Simulation summary

| Formula | Space group | Case | experimental value | Theory | Result |
|---|---|---|---|---|---|
| FeVP2S6 | C2 | 1 GPa | - | rVV10 | net magnetization 0.10 μ_B/atom |
| HfOS | P2_13 | - | - | PET-MAD-S 1.6 (machine-learned potential) | frequency of the lowest Γ-point optical mode (negative values denote imaginary frequencies) 107.3 1/cm |
| CuLiI2 | Pmn2_1 | - | - | PET-OMAD-S (machine-learned potential) | bulk modulus 26 GPa |
| M'-type TaGdO4 | - | +1% isotropic strain within the (001) plane | unstrained TaGdO4 (P2/c): volume = 12.61 Å³/atom (diffraction) | GGA-PBEsol | mean atomic volume 12.6 Å3/atom |
| Al2PAs | P3m1 | - | - | DFT-LDA | mean atomic volume 21.3 Å3/atom |
| AgH2N | I-4 | - | - | GGA-PBEsol | frequency of the lowest Γ-point optical mode (negative values denote imaginary frequencies) -99.07 1/cm |
| CuK2ClBr2 | P3m1 | - | - | GGA-PBE | m_e* 0.38 m₀ |
| rock-salt NdS | - | - | - | HSE06 hybrid DFT | largest local spin magnetic moment μ_spin 3.088 Bohr magnetons |